First-principles data

r2SCAN meta-GGA gives a Mg substitutional on Zn (Mg_Zn) in Al2ZnCu2 (P2/c, No. 13) (1 in 6) an a of 4.102 Å, a b-axis lattice constant of 8.666 Å, a length of lattice vector c of 5.798 Å, a mean dopant-site bond length (CN = 12) of 2.755 Å and a per-atom volume change ΔV/V_0 of 1.279 %. DFT (PBEsol) gives GaCr2N (R3m, No. 160) a magnetic moment per atom of 0.1 μB/atom. DFT (PBEsol) gives a Re substitutional on Nb (Re_Nb) in Al2Nb3C (P4_132, No. 213) (1 in 12) a computed energy gap between occupied and unoccupied states of 0.000 eV. optPBE-vdW predicts that Zn2CuTi3 (P4/mmm, No. 123) has a DOS within ~0.4 eV of E_F of 1.166 states/eV per atom. AM05 predicts that lithium niobite (LiNbO2) has a computed max. energy gap near E_F of 2.076 eV and a computed energy gap between occupied and unoccupied states of 1.665 eV. r2SCAN meta-GGA predicts that Ga6N5Sb (Pm, No. 6) has an a of 5.908 Å, a b-axis lattice constant of 3.300 Å and a length of lattice vector c of 8.400 Å. HSE06 hybrid DFT predicts that VH4O2Cl2 (C2/m) (remark: not the ground state) has a maximum spin magnetic moment on a single atom of 2.222 Bohr magnetons. DFT (PBEsol) gives a film, in (010) orientation, of Y3Si (about 14 Å thick, with Sc for the outermost Y) a workfunction of 3.1 eV. DFT (PBEsol) gives the (110) surface of CuZr4Sc (P4/mmm, No. 123) (8.9 Å film) a surface energy σ of 1.6 J/m². r2SCAN meta-GGA gives a neutral Nb vacancy (site 4 of 4) in TaNb7N5 (Amm2) (26-atom cell) a mean outward NN displacement Δr around the defect of -0.024 Å and a greatest distance moved by any host atom of 0.110 Å. HSE12 predicts that the (100) surface of Zn2Rh5Ti (I4/mmm, No. 139) (5.9 Å film) has a workfunction of 4.8 eV. r2SCAN+D3(BJ) gives ordered Mo0.5W0.5S2 (P-6m2, No. 187) a computed E_g of 1.0 eV. Experiment gives Mo0.5W0.5S2 (alloy, P63/mmc) a band gap of 1.4 eV (photoluminescence at ambient conditions). r2SCAN meta-GGA gives the (110) surface of SnOsNbLi (F-43m, No. 216) (11.1 Å film) a workfunction of 3.9 eV. HSE06 hybrid DFT gives Pd4Mo4W7V (I4mm, No. 107) an energy relative to the composition-weighted average of V2MoPd and W2MoPd in their P4/nmm forms of 4.266 meV/atom. MS-B86bl gives the neutral S vacancy (V_S) (next to 4 Zn) in ordered Cd0.2Zn0.8S0.4Te0.6 (Cm, No. 8) (30-atom cell, from the pure elements) (remark: doubtful: it includes the strain energy of another functional's geometry) a formation enthalpy of 2.6 eV. r2SCAN meta-GGA predicts that ZnAl3Au2Sc3 (Cm, No. 8) has a V/N of 18 Å³ per atom.